How well do first-principles methods describe orthorhombic YP5O14?

Volume: calculated: r²SCAN 12.49 Å³/atom | experiment: 12.38 Å³/atom (296 K, diffraction)